compound  symmetry  system  method  result  experimental value
RuNi<sub>3</sub>Si<sub>8</sub>  C2/m  -  PET-OMat-S (machine-learned potential)  incompressibility 158 GPa  -
TiMo<sub>2</sub>VTe<sub>8</sub>  Pm  -1.2% biaxial strain in the (001) plane  PBE+D3(BJ)  electronic density of states near the Fermi level (within about 0.4 eV) 0.505 states/eV per atom; energy relative to the unstrained structure 3.191 meV per atom; half-trace of the in-plane stress tensor (compression negative) -1.782 GPa  -
In<sub>3</sub>Al<sub>3</sub>PAs<sub>5</sub>  Cm  -1.5% uniaxial strain along [001]  HSE06@PBE  computed electronic band gap 1.48 eV  -
NaInS2  R-3m  +3% biaxial strain in the (0001) plane, other dimensions held  mBJ  computed electronic band gap 3.19 eV  unstrained NaInS2 (R-3m): band gap 2.3 eV
BeAl  P-6m2  at 16 GPa  DFT-LDA  electronic density of states near the Fermi level (within about 0.2 eV) 0.381 states/eV per atom; average Fermi velocity 11.28 10⁵ m/s  -
TaNbP2  C2  -  PET-MAD-S 1.6+D3(BJ) (machine-learned potential)  E<sub>f</sub> -1.11 eV/atom  -
TiSiC<sub>2</sub>  Cm  -1.2% biaxial strain in the (001) plane  r2SCAN meta-GGA  harmonic mean of the directional hole effective masses 0.861 m₀  -
Ge<sub>3</sub>Si  P-4m2  -1% biaxial strain in the (100) plane  Tersoff (force field)  wavenumber of the lowest-lying optical phonon at the Brillouin zone centre (negative if imaginary) 167.8 1/cm  -
BaAg<sub>2</sub>GeS<sub>4</sub>  I-42m  +3% biaxial strain in the (001) plane  DFT (PBE)  volume per atom 25.2 Å³ per atom  unstrained BaAg2GeS4 (I-42m): volume 23.36 Å³/atom (diffraction)
Ta3VO10  Amm2  -  r2SCAN meta-GGA  E<sub>f</sub> -2.85 eV/atom  -
Ag2CoGeO4  P-3m1  -1% biaxial strain in the (10-10) plane  PBE+D3(BJ)  c-axis lattice parameter 14.41 Å; crystal density 6.755 g/cm3; mean nearest-neighbor separation 2.006 Å; shortest Co–X distance (X in the first shell) 1.897 Å; first-shell Co bond distance (max.) 1.906 Å; lattice strain Δd/d<sub>0</sub> of the (10-10) planes 0.409 %  -
Sc<sub>3</sub>AlN<sub>4</sub>  R-3m  -  PET-MAD-S 1.6 (machine-learned potential)  Voigt–Reuss–Hill shear modulus 163.2 GPa; Young's modulus (Voigt–Reuss–Hill average) 389.4 GPa; single-crystal elastic constant C11 438.0 GPa; single-crystal elastic constant C12 111.3 GPa; single-crystal elastic constant C13 84.13 GPa; single-crystal elastic constant C33 469.0 GPa  -
In<sub>2</sub>SeS  -  nanosheet  SevenNet-0 (machine-learned potential)  wavenumber of the lowest-lying optical phonon at the Brillouin zone centre (negative if imaginary) 17.71 1/cm  -
cubic perovskite CaMoO<sub>3</sub>  Pm-3m  at 6 GPa  DFT (PBE)  lattice parameter a 3.917 Å; crystal density 5.083 g/cm3; mean nearest-neighbor separation 2.121 Å; shortest Mo–X distance (X in the first shell) 1.959 Å; first-shell Mo bond distance (max.) 1.959 Å; ΔV/V<sub>0</sub> -2.947 %  CaMoO3 (perovskite type, Pnma) at ambient pressure: density 5.171 g/cm³ (X-ray cell volume)
NbP  P-6m2  -2.25% biaxial strain in the (10-10) plane  r2SCAN meta-GGA  volume per atom 15.6 Å³ per atom  -
InGaAlP<sub>3</sub>  Cm  -1.5% uniaxial strain along [010]  SevenNet-0 (machine-learned potential)  volume per atom 22.4 Å³ per atom  -
AlGaB<sub>2</sub>N<sub>4</sub>  Amm2  +2% uniaxial strain along [001], other dimensions held  r2SCAN meta-GGA  harmonic mean of the directional hole effective masses 0.614 m₀; energy relative to the unstrained structure 5.245 meV per atom; uniaxial stress (+ tensile, − compressive) 10.46 GPa  -
Fe3PtNi8  Pmmm  +1.5% biaxial strain in the (100) plane  DFT (PBEsol)  volume per atom 11.2 Å³ per atom  -
HfGeO4  P-421m  -  AM05  harmonic mean of the directional hole effective masses 1.943 m₀  -
CuTaS3  Pnma  +2% biaxial strain in the (001) plane  rSCAN  computed min. direct gap 0.699 eV  CuTaS3 (Pnma): optical gap 1.0 eV (roughly, at an unstated temperature, by diffuse reflectance, on a powder)
TiNbRu<sub>2</sub>  P4/mmm  -  AM05  E<sub>f</sub> -0.44 eV/atom  -
SrCaNCl  R3m  -  PBE+D3  computed electronic band gap 2.14 eV  -
BaSrRu<sub>2</sub>O<sub>6</sub>  Imm2  -  MACE-MPA-0 (machine-learned potential)  wavenumber of the lowest-lying optical phonon at the Brillouin zone centre (negative if imaginary) -30.95 1/cm  -
TiWO<sub>5</sub>  Amm2  -  DFT (PBE)  first-shell W bond distance (max.) 2.024 Å  -